First-principles data

Dy3InN [Pm-3m, no. 221] by DFT (PBE) -> atomic volume 22 Å3/atom [lab value: volume = 21.92 Å³/atom (diffraction)]
CoRhTe2I2 [Cm] by HSE06 hybrid DFT -> calculated minimum vertical gap between the valence and conduction bands 1.70 eV